Computed values

* Mo6B2Ge [P312]: LAK density of electronic states g(E) within roughly 0.4 eV on either side of the Fermi level 0.477 states/eV per atom
* ScPdGe [P-62m], on the lattice of TiPdGe: hybrid DFT (HSE06) density of electronic states g(E) within roughly 0.2 eV on either side of the Fermi level 0.414 states/eV per atom
* HfTiCu [I4mm], ε_[100] = +3%, uniaxial: DFT-PBEsol (remark: without LO-TO splitting) highest phonon wavenumber at q = 0 (without LO–TO splitting) 243 cm^-1
* Ga6Se5S [P3m1], at 1.5 gigapascals: GW (G0W0@HSE06) computed direct gap Eg,dir 2.372 eV
* CsCdAs [C2/m]: DFT-PBEsol effective mass of electrons 0.16 m_0
* Pd3NaAg2O6 [P2/m]: SevenNet-0 (machine-learned potential) bulk elastic modulus 91 GPa
* SnSi3CGe3 [Pmm2]: PET-MAD-S 1.6 (machine-learned potential) mean atomic volume 19.7 Å^3/atom
* Ni2AlGe [P4/mmm]: DFT-PBEsol density of electronic states g(E) within roughly 0.4 eV on either side of the Fermi level 0.358 states/eV per atom, maximum zone-centre vibrational frequency of the computational cell 325.2 cm^-1
* magnesium boron nitride (Mg3BN3) [P4/mmm]: DFT (r2SCAN) effective mass of electrons 0.30 m_0
* half-Heusler HfPdSn, -2.4% equibiaxial strain in (111): DFT-PBEsol total energy per atom referenced to zero strain 20.51 meV per atom, average in-plane normal stress (+ tensile, − compressive) -6.651 GPa
* TaNiCu4 [F-43m]: DFT-PBEsol mean atomic volume 12.2 Å^3/atom
* Sc3Zn2In [P4/mmm]: DFT (r2SCAN) density of electronic states g(E) within roughly 0.2 eV on either side of the Fermi level 0.678 states/eV per atom, isotropically averaged Drude plasma energy 3.236 eV, in-plane Drude plasma frequency 3.664 eV, intraband plasma frequency ωp (E ∥ c) 2.135 eV, direction-averaged resistivity scaling figure of merit (ρ0λ) 17.98 10⁻¹⁶ Ω m², basal-plane ρλ 14.98 10⁻¹⁶ Ω m²
* GaAlN2 [P3m1], at 12 GPa: PET-OMAD-S (machine-learned potential) Tr(κL)/3 at room temperature 198.5 W/m-K, κL (⊥ c, 300 K) 228.9 W/m-K, κL,c(300 K) 137.7 W/m-K, isotopically pure lattice thermal conductivity κ_pure at room temperature, averaged over x, y and z 220.7 W/m-K
* yttrium(III) selenide (Y2Se3) [R-3c]: DFT-PBEsol directionally averaged long-wavelength refractive index 2.728, signed birefringence (nε − nω) 0.005
* CsWBr6 [R-3m], +1.5% biaxial strain in the (0001) plane: DFT (r2SCAN) a-axis length 10.40 angstrom, c lattice constant 9.190 angstrom, density 4.610 g/cm³, average nearest-neighbor distance 2.651 angstrom, shortest W nearest-neighbour distance 2.493 angstrom, distance from tungsten to the furthest atom in its first coordination sphere 2.493 angstrom
* WC-type NbN [P-6m2], +1.5% shear strain between [11-20] and [1-100]: hybrid DFT (HSE06) computed band gap 0.00 eV [lab value: unstrained NbN (Fm-3m): band gap = 0 eV (a metal, no gap)]
* Ca3AgGa2 [P4/mmm]: LAK ΔEf -0.37 eV atom⁻¹
* powellite (calcium molybdate): DFT-PBEsol effective mass of electrons 2.67 m_0
* ZrPt2Se4Te2 [P-3m1]: hybrid DFT (HSE06) (remark: doubtful: it includes the strain energy of another functional's geometry) ΔEf -0.82 eV atom⁻¹
* Cd4PbSTe4 [R3m]: DFT (r2SCAN) mean atomic volume 35.1 Å^3/atom
* VAl2 [Cmmm], fixed TiAl2 cell: DFT-PBEsol EPC constant λ 0.441, 300 K electron mean free path 3.114 nm
* Ba2O2Te [C2/m]: HISS lowest optical phonon frequency at Γ (imaginary shown as negative) 60.20 cm^-1
* cadmium stannate (Cd2SnO4) [Pbam]: evGW@r2SCAN computed band gap 2.00 eV
* Na3YO3 [Pm-3m], on the lattice of Na3LaO3: DFT (r2SCAN) average nearest-neighbor distance 2.429 angstrom, average nearest-neighbor distance at the 6-coordinate Y site 2.429 angstrom
* GeSi8C [R3m]: PET-OMat-S (machine-learned potential) bulk elastic modulus 90 GPa
* Mo2AlSb3 [P-4m2], fixed Nb2AlSb3 cell: hybrid DFT (HSE06) computed band gap 0.00 eV
* WC-type ruthenium monoboride, +2% equibiaxial strain in (10-10): DFT-PBEsol (remark: without LO-TO splitting) highest phonon wavenumber at q = 0 (without LO–TO splitting) 526 cm^-1
* K2PF5 [I4mm]: DFT (r2SCAN) effective mass of electrons 1.05 m_0
* cubic rubidium hexafluorogermanate: DFT (LDA) (remark: doubtful) hole effective mass (harmonic mean over directions) 5.755 m_0
* ordered In0.5Ga0.5Sb [P4/nmm]: r2SCAN+SOC computed band gap 0.00 eV [lab value: In0.5Ga0.5Sb (alloy, F-43m): band gap = 0.43 eV]
* ZrCu2Ga2 [I4/mmm]: DFT (r2SCAN) (remark: without LO-TO splitting) highest phonon wavenumber at q = 0 (without LO–TO splitting) 290 cm^-1
* Zr3Sn [Pmmn]: optB86b-vdW (remark: doubtful: it includes the strain energy of another functional's geometry) ΔEf -0.38 eV atom⁻¹